{"compound": "Ba3Pb3Ta4S16", "space_group": "C2/m", "method": "PBEsol", "density [g/cm³]": 5.288, "mean distance to the nearest neighbour [Å]": 2.419, "lattice constant a [Å]": 17.75, "lattice constant b [Å]": 6.832, "lattice constant c [Å]": 12.37, "β of the conventional cell [°]": 108.0}
{"compound": "ordered AgTa0.5Nb0.5O3", "space_group": "P4/m", "method": "PBE", "density [g/cm³]": 7.796, "mean distance to the nearest neighbour [Å]": 2.116, "lattice constant a [Å]": 5.589, "lattice constant c [Å]": 3.994, "mean distance from the Ag site to its 8 nearest neighbours [Å]": 2.681}
{"compound": "ZrSiO4", "space_group": "P-4m2", "measured": "ZrSiO4 (zircon, I41/amd): density = 4.56 g/cm³ (theoretical density)", "method": "PBEsol", "density [g/cm³]": 5.066, "mean distance to the nearest neighbour [Å]": 1.887, "lattice constant a [Å]": 3.324, "lattice constant c [Å]": 5.437, "mean distance from the Si site to its 4 nearest neighbours [Å]": 1.822}
{"compound": "NiCr2O4", "space_group": "Imma", "measured": "NiCr2O4 (spinel, Fd-3m): density = 5.27 g/cm³", "method": "PBE", "density [g/cm³]": 5.227, "mean distance to the nearest neighbour [Å]": 1.972, "lattice constant a [Å]": 5.873, "lattice constant b [Å]": 6.090, "lattice constant c [Å]": 8.055, "mean distance from the Ni site to its 4 nearest neighbours [Å]": 1.966}
{"compound": "ordered In0.125Sc0.625Al0.25N", "space_group": "I-4m2", "method": "PBEsol", "density [g/cm³]": 3.926, "mean distance to the nearest neighbour [Å]": 1.995, "lattice constant a [Å]": 6.724, "lattice constant c [Å]": 9.462, "mean distance from the Sc site to its 4 nearest neighbours [Å]": 2.087}
{"compound": "Au4PbSiP4", "space_group": "Amm2", "method": "PBE", "density [g/cm³]": 9.066, "mean distance to the nearest neighbour [Å]": 2.383, "lattice constant a [Å]": 10.99, "lattice constant b [Å]": 3.268, "lattice constant c [Å]": 11.70, "mean distance from the Si site to its first shell of neighbours [Å]": 2.484}
{"compound": "Na2TaNbO6", "space_group": "Fm-3m", "system": "at 12 GPa", "method": "r2SCAN", "density [g/cm³]": 5.910, "mean distance to the nearest neighbour [Å]": 2.099}
{"compound": "BaWO3 (barium tungsten oxide)", "space_group": "Pm-3m", "method": "r2SCAN", "density [g/cm³]": 9.228, "mean distance to the nearest neighbour [Å]": 2.193, "lattice constant a [Å]": 4.050, "mean distance from the W site to its 6 nearest neighbours [Å]": 2.025}
{"compound": "Ca3Ru2O7", "space_group": "I4/mmm", "method": "PBE", "density [g/cm³]": 4.792, "mean distance to the nearest neighbour [Å]": 2.074, "lattice constant a [Å]": 3.920, "lattice constant c [Å]": 19.59, "mean distance from the Ca site to its first shell of neighbours [Å]": 2.686}
{"compound": "ordered AlAs0.5P0.5", "space_group": "P-6m2", "method": "PBE+D3(BJ)", "density [g/cm³]": 2.734, "mean distance to the nearest neighbour [Å]": 2.310, "lattice constant a [Å]": 4.001, "lattice constant c [Å]": 7.003, "mean distance from the As site to its 3 nearest neighbours [Å]": 2.310}
{"compound": "Ti3AlB2 (titanium aluminum boride)", "space_group": "P6_3/mmc", "method": "PBE", "density [g/cm³]": 3.829, "mean distance to the nearest neighbour [Å]": 2.325, "lattice constant a [Å]": 3.138, "lattice constant c [Å]": 19.54, "mean distance from the B site to its 6 nearest neighbours [Å]": 2.227}
{"compound": "PdIn2Zn intermetallic", "space_group": "Pmm2", "method": "PBEsol", "density [g/cm³]": 9.104, "mean distance to the nearest neighbour [Å]": 2.756, "lattice constant a [Å]": 3.267, "lattice constant b [Å]": 4.357, "lattice constant c [Å]": 5.144, "mean distance from the In site to its 12 nearest neighbours [Å]": 2.999}
{"compound": "HfSi2N4", "space_group": "Cc", "method": "PBE", "density [g/cm³]": 6.349, "mean distance to the nearest neighbour [Å]": 1.768, "lattice constant a [Å]": 6.260, "lattice constant b [Å]": 9.674, "lattice constant c [Å]": 5.719, "β of the conventional cell [°]": 118.6}
{"compound": "GaScBN3", "space_group": "P3m1", "method": "PBE", "density [g/cm³]": 4.318, "mean distance to the nearest neighbour [Å]": 1.791, "lattice constant a [Å]": 3.111, "lattice constant c [Å]": 7.685, "mean distance from the Sc site to its 4 nearest neighbours [Å]": 2.037}
{"compound": "chalcopyrite LiAlTe2", "measured": "a = 6.351, c = 11.691 Å", "method": "PBE", "density [g/cm³]": 3.911, "mean distance to the nearest neighbour [Å]": 2.682, "lattice constant a [Å]": 6.418, "lattice constant c [Å]": 11.92, "mean distance from the Al site to its 4 nearest neighbours [Å]": 2.648}
{"compound": "In2Al4N5As", "space_group": "P3m1", "method": "rev-vdW-DF2", "density [g/cm³]": 4.767, "mean distance to the nearest neighbour [Å]": 2.001, "lattice constant a [Å]": 3.170, "lattice constant c [Å]": 19.31, "mean distance from the As site to its first shell of neighbours [Å]": 2.546}
{"compound": "Si3C2", "space_group": "R3m", "method": "rev-vdW-DF2", "density [g/cm³]": 3.011, "mean distance to the nearest neighbour [Å]": 1.926, "lattice constant a [Å]": 3.128, "lattice constant c [Å]": 42.28, "mean distance from the Si site to its first shell of neighbours [Å]": 1.960}
{"compound": "ordered In0.5Sc0.5N", "space_group": "R3m", "method": "r2SCAN", "density [g/cm³]": 5.173, "mean distance to the nearest neighbour [Å]": 2.117, "lattice constant a [Å]": 3.506, "lattice constant c [Å]": 16.99, "mean distance from the Sc site to its 4 nearest neighbours [Å]": 2.112}
{"compound": "half-Heusler TaFeSb", "system": "uniaxial strain ∥ [110]: +3%", "method": "PBE", "density [g/cm³]": 11.14, "mean distance to the nearest neighbour [Å]": 2.555, "shortest distance from Ta to its first shell of neighbours [Å]": 2.547, "longest distance from Ta to its first shell of neighbours [Å]": 2.633, "mean transverse strain [%]": -0.820}
{"compound": "Sr2NiTeO6", "space_group": "I4/m", "measured": "Sr2NiTeO6 (monoclinic distorted perovskite, C2/m): density = 6.15 g/cm³ (X-ray density, X-ray diffraction)", "method": "PBEsol", "density [g/cm³]": 6.191, "mean distance to the nearest neighbour [Å]": 2.076, "lattice constant a [Å]": 5.514, "lattice constant c [Å]": 8.071, "mean distance from the Ni site to its 4 nearest neighbours [Å]": 2.027}
{"compound": "Ca2TeSeO6", "space_group": "Pm", "method": "PBEsol", "density [g/cm³]": 4.477, "mean distance to the nearest neighbour [Å]": 1.943, "lattice constant a [Å]": 4.147, "lattice constant b [Å]": 5.509, "lattice constant c [Å]": 6.505, "β of the conventional cell [°]": 107.2}
{"compound": "Cu2Se (copper selenide)", "space_group": "Pn-3m", "measured": "Cu2Se (phase not stated): density = 6.75 g/cm³ (303 K)", "method": "PBEsol", "density [g/cm³]": 5.012, "mean distance to the nearest neighbour [Å]": 2.230, "lattice constant a [Å]": 5.149, "mean distance from the Se site to its 4 nearest neighbours [Å]": 2.230}
{"compound": "InAl5N6 (indium aluminum nitride)", "space_group": "Cm", "method": "r2SCAN", "density [g/cm³]": 4.133, "mean distance to the nearest neighbour [Å]": 1.904, "lattice constant a [Å]": 11.63, "lattice constant b [Å]": 3.166, "lattice constant c [Å]": 7.533, "β of the conventional cell [°]": 104.8}
{"compound": "CO2", "space_group": "P3_121", "measured": "CO2 (cubic, Pa-3): density = 1.56 g/cm³ (194 K)", "method": "PBE", "density [g/cm³]": 3.317, "mean distance to the nearest neighbour [Å]": 1.401, "lattice constant a [Å]": 4.066, "lattice constant c [Å]": 4.615, "shortest distance from C to another atom [Å]": 1.401}
{"compound": "ordered In0.5Ga0.25Al0.25Sb", "space_group": "Cm", "method": "r2SCAN", "density [g/cm³]": 5.265, "mean distance to the nearest neighbour [Å]": 2.708, "lattice constant a [Å]": 14.89, "lattice constant b [Å]": 4.489, "lattice constant c [Å]": 7.795, "β of the conventional cell [°]": 99.93}
{"compound": "AgCu7O4 (silver copper oxide)", "space_group": "P2/m", "method": "r2SCAN", "density [g/cm³]": 6.341, "mean distance to the nearest neighbour [Å]": 1.864, "lattice constant a [Å]": 4.343, "lattice constant b [Å]": 5.823, "mean distance from the Ag site to its 2 nearest neighbours [Å]": 2.170}
{"compound": "Zn2SeS", "space_group": "P3m1", "system": "P3m1 order with 12% unlike pairs", "method": "PBEsol", "density [g/cm³]": 4.825, "mean distance to the nearest neighbour [Å]": 2.365, "lattice constant a [Å]": 3.885, "lattice constant c [Å]": 25.47}
{"compound": "HfZrSnTe6 (hafnium zirconium tin telluride)", "space_group": "P3m1", "method": "PBE+D3(BJ)", "density [g/cm³]": 7.201, "mean distance to the nearest neighbour [Å]": 2.903, "lattice constant a [Å]": 3.958, "lattice constant c [Å]": 19.62, "mean distance from the Te site to its 3 nearest neighbours [Å]": 2.903}
{"compound": "Mg3SnS2Te2", "space_group": "P4/mmm", "method": "r2SCAN", "density [g/cm³]": 4.371, "mean distance to the nearest neighbour [Å]": 2.753, "lattice constant a [Å]": 4.057, "lattice constant c [Å]": 11.80, "mean distance from the Mg site to its 6 nearest neighbours [Å]": 2.882}
{"compound": "TiHf2Si6 (titanium hafnium silicide)", "space_group": "C222", "method": "PBEsol", "density [g/cm³]": 6.963, "mean distance to the nearest neighbour [Å]": 2.605, "lattice constant a [Å]": 4.823, "lattice constant b [Å]": 8.433, "lattice constant c [Å]": 6.724, "mean distance from the Hf site to its 10 nearest neighbours [Å]": 2.751}
{"compound": "ordered HgTe0.25Se0.25S0.5", "space_group": "Cm", "method": "r2SCAN", "density [g/cm³]": 7.627, "lattice constant b [Å]": 4.355, "lattice constant c [Å]": 7.530, "β of the conventional cell [°]": 117.6, "mean distance from the Hg site to its 4 nearest neighbours [Å]": 2.675}
{"compound": "rock-salt PbTe", "measured": "density = 8.15 g/cm³ (altaite, 298 K), a = 6.462 Å (cubic, 299 K)", "method": "PBEsol", "density [g/cm³]": 8.368, "mean distance to the nearest neighbour [Å]": 3.215, "lattice constant a [Å]": 6.429, "mean distance from the Pb site to its 6 nearest neighbours [Å]": 3.215}